DFT results

- ZnSnO3 (space group R-3c): LDA (remark: doubtful: it includes the strain energy of another functional's geometry) formation energy from the elements -1.8 eV atom⁻¹
- cubic USi₃ (space group Pm3̄m, no. 221): GGA-PBEsol density ρ 8.466 g/cc, mean nearest-neighbor separation 2.817 Å, a-axis lattice constant 3.984 Å, average distance from the Si site to its 12 nearest neighbors 2.817 Å; vs experiment: density = 8.15 g/cm³ (cubic, theoretical density), a = 4.034 Å (L12 type)
- Ta12Cu3Ni (space group I4/mmm): r²SCAN+rVV10 density of states within about 0.4 eV of the Fermi energy 0.819 states/eV per atom
- YbPd2Pt (space group P4/mmm): r²SCAN+D3(BJ)-ATM formation energy from the elements -0.8 eV atom⁻¹
- monoclinic ScHOSe (space group P2₁/m, no. 11): GGA-PBEsol formation energy from the elements -1.9 eV atom⁻¹
- orthorhombic PdSn₄ (space group Ccce, no. 68), +3% (001) biaxial strain: r²SCAN mean in-plane stress (negative in compression) 2.005 GPa
- tetragonal Bi₅SiS₄ (space group I4/m, no. 87): PET-OMAD-S (machine-learned potential) volume per atom 25 Å³ per atom
- La4CuO7 (space group C2/m), at 20 GPa: PBEsol+DMFT largest paramagnetic-state d-shell local moment at long times 0.090 μB, largest unscreened (instantaneous) d-shell local moment 0.754 μB, quasiparticle mass enhancement 1/Z 1.423
- tetragonal Al₄BP₅ (space group I4̄m2, no. 119), same cell size and shape as Ga₄BP₅: GGA-PBEsol G_H 51.78 GPa, VRH-averaged elastic modulus E 133.2 GPa, elastic modulus C11 176.7 GPa, elastic modulus C12 46.43 GPa, elastic modulus C13 80.14 GPa
- hexagonal Nb₂Mn₃Au (space group P6₃/mmc, no. 194): r²SCAN-L density of states within about 0.4 eV of the Fermi energy 0.992 states/eV per atom
- tetragonal Nb₅Cr₄ (space group I4/mmm, no. 139): SevenNet-0 (machine-learned potential) lowest zone-center optical phonon frequency (negative if imaginary) 47.67 1/cm
- monoclinic KP₃O₈ (space group C2/m, no. 12): r²SCAN average distance from the K site to its 2 nearest neighbors 2.753 Å
- Ga2AlPAs2 (space group P3m1): MACE-MPA-0 (machine-learned potential) elastic modulus C44 33.70 GPa, VRH Poisson's ratio 0.287, theoretical Vickers hardness (H_v, empirical model) 5.761 GPa, longitudinal wave velocity of the polycrystalline aggregate 5.482 km s⁻¹, S-wave velocity of the polycrystalline material 2.995 km s⁻¹, Debye temperature (elastic) 351.8 K
- monoclinic Cu₄Hf₂Te₅S (space group Cm, no. 8): r²SCAN conduction-band effective mass 1.30 m0
- monoclinic BaSrIn₄O₈ (space group Pm, no. 6), at a pressure of 4 GPa: HSE theoretical bandgap energy 3.7 eV
- tetragonal TiNbSe (space group P4/nmm, no. 129): TPSS density of states within about 0.2 eV of the Fermi energy 0.619 states/eV per atom
- inverse perovskite Ti₃AlN, +3.6% [001] uniaxial strain: r²SCAN volume per atom 14 Å³ per atom
- tetragonal HgCoC₄N₄Se₄ (space group I4̄, no. 82), +1.6% (001) biaxial strain: WC net magnetic moment μ 0.2 μ_B/atom
- tetragonal Fe₃Co₄Si (space group I4/mmm, no. 139): PBEsol+DMFT largest paramagnetic-state d-shell local moment at long times 2.395 μB, largest unscreened (instantaneous) d-shell local moment 2.667 μB
- tetragonal V₃Cr₅ (space group P4/mmm, no. 123), -1% (110) biaxial strain: r²SCAN a-axis lattice constant 2.869 Å, c-axis lattice parameter 11.45 Å, density ρ 7.276 g/cc, mean nearest-neighbor separation 2.441 Å, shortest V–neighbor distance in the first coordination shell 2.463 Å, distance from V to its farthest first-shell neighbor 2.535 Å
- Al3Se4 (space group R-3m), on the lattice of In3Se4: r²SCAN+D3(BJ) mean nearest-neighbor separation 2.609 Å, average distance from the Al site to its 6 nearest neighbors 2.735 Å
- CdAu4As2 (space group R-3m): r²SCAN (remark: doubtful: it relaxed to a cell whose proportions differ from the given one's by over 8%) volume per atom 20 Å³ per atom
- MgCrRh4Ga2 (space group P4/mmm): r²SCAN+rVV10 volume per atom 14 Å³ per atom
- cubic Fe₁₁Si₅ (space group Pm3̄m, no. 221): optB88-vdW (remark: doubtful: it includes the strain energy of another functional's geometry) formation energy from the elements -0.2 eV atom⁻¹
- TaTi3Bi2P2 (space group P3m1): PET-MAD-S 1.6 (machine-learned potential) bulk modulus B 116 GPa
- LuWO4 (space group Cmmm), on the lattice of ScWO4: r²SCAN mean nearest-neighbor separation 1.949 Å, average distance from the Lu site to its 6 nearest neighbors 2.115 Å
- Sn5C4O (space group R-3m): optB88-vdW theoretical bandgap energy 0.0 eV
- monoclinic As₃N₅ (space group C2/c, no. 15): HSE volume per atom 15 Å³ per atom
- RuAg2Cu3 (space group P3m1): MS-PBEl (remark: doubtful: it includes the strain energy of another functional's geometry) formation energy from the elements 0.2 eV atom⁻¹
- hexagonal VB₂: HSE volume per atom 8 Å³ per atom; vs experiment: volume = 7.93 Å³/atom (295 K, diffraction)
- monoclinic CsScH₂P₂O₈ (space group P2₁/c, no. 14), +4.5% [100] uniaxial strain: r²SCAN a-axis lattice constant 5.617 Å, unit-cell edge length b 9.074 Å, c-axis lattice parameter 14.54 Å, density ρ 3.325 g/cc, mean nearest-neighbor separation 1.517 Å, shortest P–neighbor distance in the first coordination shell 1.517 Å; vs experiment: CsScH2P2O8 (P21/c): a = 5.364, b = 9.16, c = 14.705 Å (single crystal, 295 K, single-crystal X-ray diffraction, on the paper's own axes)
- alpha-PbO (space group P4/nmm, no. 129), +2.25% shear deformation between [100] and [001]: HISS conduction-band effective mass 0.33 m0